With PBE, we obtain for Y3SiGeF (space group Pmm2, No. 25) (1 + 1 superlattice) a volume of 23.8 Å^3/atom.
With PBEsol, we obtain for Pb2Sn2Se2TeS (space group P4/mmm, No. 123) (1 + 1 superlattice) a volume of 28.1 Å^3/atom.
With PET-OMAD-S (machine-learned potential), we obtain for Al2Ga2P2AsSb (space group Cm, No. 8) (4 + 4 superlattice) a volume of 22.8 Å^3/atom.
Calculations on HfSn3Se4S4 (space group Pm, No. 6) (4 + 4 superlattice) with optB88-vdW yield a volume of 25.5 Å^3/atom.
Calculations on WMo2 (space group Fmmm, No. 69) with PBEsol yield a volume of 15.5 Å^3/atom.
With PBE+D3, we obtain for In3NAs2 (space group Imm2, No. 44) a volume of 24.0 Å^3/atom.
With PBEsol, we obtain for Mg2STe (space group R3m) a volume of 27.5 Å^3/atom.
Calculations on WMoCSi (space group P3m1, No. 156) with PBEsol yield a volume of 12.4 Å^3/atom.
Calculations on ordered Al0.5Ga0.5P (space group P3m1, No. 156) (3 + 3 superlattice) with GFN1-xTB (tight binding) yield a volume of 22.0 Å^3/atom.
Calculations on TiS (space group Cmcm) with PET-OMat-S (machine-learned potential) yield a volume of 14.8 Å^3/atom. In experiments on TiS (R-3m), the volume is 14.86 Å³/atom (diffraction).
With PBE, we obtain for HfTiZr2N4 (space group Pmm2, No. 25) (2 + 2 superlattice) a volume of 11.5 Å^3/atom.
With SevenNet-l3i5 (machine-learned potential), we obtain for lithium aluminum disulfide (LiAlS2) (space group P3m1, No. 156) a volume of 20.4 Å^3/atom.
Calculations on AlInB2Sb4 (space group P-4m2, No. 115) (2 + 2 superlattice) with PET-MAD-S 1.6 (machine-learned potential) yield a volume of 24.5 Å^3/atom.
With PBE, we obtain for YLuO3 (space group P-3m1, No. 164) (2 + 2 superlattice) a volume of 13.2 Å^3/atom.
With PBEsol, we obtain for P-Ti3AlC a volume of 14.2 Å^3/atom.
Calculations on ordered Cs0.5Rb0.5Br (space group P4/mmm, No. 123) (1 + 1 superlattice) with r2SCAN yield a volume of 37.8 Å^3/atom.